## C26H28Cl2CuN4O8 (P-1)
r²SCAN+rVV10 results
cell volume per atom: 9.1 Å³/atom

## HfMnZn17 (R3m)
DFT-r2SCAN results
cell volume per atom: 14.8 Å³/atom

## Ca6PdSb2 (P-62m)
r²SCAN+rVV10 results
cell volume per atom: 29.7 Å³/atom

## Rb2LiLuBr6 (Fm-3m)
r²SCAN+rVV10 results
cell volume per atom: 31.2 Å³/atom

## Cu8Zn2Ge (C2/m)
DFT-r2SCAN results
cell volume per atom: 12.1 Å³/atom

## AuGeAs (C2)
DFT-r2SCAN results
cell volume per atom: 21.8 Å³/atom

## La2Au3Zn2 (Cmcm)
DFT-r2SCAN results
cell volume per atom: 22.6 Å³/atom

## K3UTe4 (P2/c)
r²SCAN+rVV10 results
cell volume per atom: 38.5 Å³/atom

## Sc4FeGa3 (P4/mmm)
DFT-r2SCAN results
cell volume per atom: 18.1 Å³/atom

## SrMgAu2Ge (Imm2)
DFT-r2SCAN results
cell volume per atom: 22.2 Å³/atom

## Ra3Sc2O5F2 (I4/mmm)
DFT-r2SCAN results
cell volume per atom: 16.7 Å³/atom

## CaMgAu2Sb2 (Pm)
DFT-r2SCAN results
cell volume per atom: 24.3 Å³/atom

## Hf3Ir2Zn (P4/mmm)
DFT-r2SCAN results
cell volume per atom: 17.5 Å³/atom

## Sr3EuHf4O12 (Pm)
DFT-r2SCAN results
cell volume per atom: 13.6 Å³/atom

## MnWO4 (C2/c)
r²SCAN+U results
cell volume per atom: 11.9 Å³/atom
expt.: MnWO4 (P2/c): volume 11.50 Å³/atom (diffraction)

## CaLa3Ag4 (P4/mmm)
DFT-r2SCAN results
cell volume per atom: 27.1 Å³/atom

## ordered BaMg0.5Zn1.5Au2 (P-4m2)
DFT-r2SCAN results
cell volume per atom: 23.3 Å³/atom

## Mg14AlSb (P-6m2)
DFT-r2SCAN results
cell volume per atom: 22.1 Å³/atom

## CaIr4Si3 (P4/mmm)
DFT-r2SCAN results
cell volume per atom: 15.9 Å³/atom

## K2SbO2(PO4) (Pnma)
DFT-r2SCAN results
cell volume per atom: 15.3 Å³/atom
expt.: volume 15.32 Å³/atom (diffraction)

## Ce2AcCuN4 (Cmcm)
DFT-r2SCAN results
cell volume per atom: 15.5 Å³/atom

## C15H10N4O2 (P-1)
r²SCAN+rVV10 results
cell volume per atom: 9.7 Å³/atom

## Rh5CuGa6 (Immm)
DFT-r2SCAN results
cell volume per atom: 13.5 Å³/atom

## CsCaI2Cl (P4/mmm)
r²SCAN+rVV10 results
cell volume per atom: 40.5 Å³/atom

## Cs2PaOBr5 (I4mm)
r²SCAN+rVV10 results
cell volume per atom: 35.7 Å³/atom

## Ti8CN2 (C2/m)
DFT-r2SCAN results
cell volume per atom: 13.6 Å³/atom

## C13H8N4O (P-1)
r²SCAN+rVV10 results
cell volume per atom: 9.9 Å³/atom

## Sc4ZrCu (P4/mmm)
DFT-r2SCAN results
cell volume per atom: 22.1 Å³/atom

## Nb3Ni6Al2 (Im-3m)
DFT-r2SCAN results
cell volume per atom: 13.0 Å³/atom

## NaSO2 (P2/c)
DFT-r2SCAN results
cell volume per atom: 14.8 Å³/atom
expt.: volume 15.05 Å³/atom (diffraction)

## ErPdAl (Pnma)
DFT-r2SCAN results
cell volume per atom: 19.2 Å³/atom

## VMn4Ga3 (P4/mmm)
DFT-r2SCAN results
cell volume per atom: 14.2 Å³/atom